Calculated properties

With PET-MAD-S 1.6 (machine-learned potential), we obtain for the zirconium cadmium carbide Zr5Cd2C3 in R-3m, no. 166 an elastic stiffness constant C44 of 18.57 GPa, an isotropic Poisson ratio (VRH) of 0.326, an aggregate compressional wave velocity VP of 5.002 km s⁻¹, an isotropic aggregate VS of 2.542 km s⁻¹ and a ΘD (elastic) of 327.9 K.
With PET-OMAD-S (machine-learned potential), we obtain for Ga5N2As2Sb in R3m, no. 160 an elastic stiffness constant C44 of 30.59 GPa, an isotropic Poisson ratio (VRH) of 0.331, an aggregate compressional wave velocity VP of 4.514 km s⁻¹, an isotropic aggregate VS of 2.268 km s⁻¹ and a ΘD (elastic) of 284.7 K.
With LDA, we obtain for rock-salt CuO an elastic stiffness constant C44 of 55.16 GPa, an isotropic Poisson ratio (VRH) of 0.382, an aggregate compressional wave velocity VP of 6.494 km s⁻¹, an isotropic aggregate VS of 2.839 km s⁻¹ and a ΘD (elastic) of 462.1 K. Experiment gives CuO (C2/c) a Poisson's ratio of 0.31 (polycrystal, measured elastic data extrapolated to full density) and a Debye temperature of 390 K (calorimetric, low-temperature heat capacity).
With PET-OMAD-S (machine-learned potential), we obtain for the zirconium telluride Zr3Te in I-4, no. 82 an elastic stiffness constant C44 of 46.16 GPa, an isotropic Poisson ratio (VRH) of 0.302, an aggregate compressional wave velocity VP of 4.853 km s⁻¹, an isotropic aggregate VS of 2.584 km s⁻¹ and a ΘD (elastic) of 305.8 K.
Calculations on HfTa3V4 in P4/mmm with PET-OMat-S (machine-learned potential) yield an elastic stiffness constant C44 of 26.42 GPa, an isotropic Poisson ratio (VRH) of 0.404, an aggregate compressional wave velocity VP of 4.096 km s⁻¹, an isotropic aggregate VS of 1.643 km s⁻¹ and a ΘD (elastic) of 217.8 K.
Calculations on the barium lead sulfide Ba2PbS3 in P-3m1, no. 164 with SevenNet-0 (machine-learned potential) yield an elastic stiffness constant C44 of 28.03 GPa, an isotropic Poisson ratio (VRH) of 0.294, an aggregate compressional wave velocity VP of 3.751 km s⁻¹, an isotropic aggregate VS of 2.027 km s⁻¹ and a ΘD (elastic) of 213.6 K.
Calculations on SrPbLa2CoTe2O12 in R3 with MACE-MPA-0 (machine-learned potential) yield an elastic stiffness constant C44 of 41.57 GPa, an isotropic Poisson ratio (VRH) of 0.320, an aggregate compressional wave velocity VP of 4.745 km s⁻¹, an isotropic aggregate VS of 2.442 km s⁻¹ and a ΘD (elastic) of 340.4 K.
With MACE-MPA-0 (machine-learned potential), we obtain for the Fe-Pd compound Fe2Pd7 in P-31m, no. 162 an elastic stiffness constant C44 of 59.00 GPa, an isotropic Poisson ratio (VRH) of 0.333, an aggregate compressional wave velocity VP of 4.776 km s⁻¹, an isotropic aggregate VS of 2.392 km s⁻¹ and a ΘD (elastic) of 324.8 K.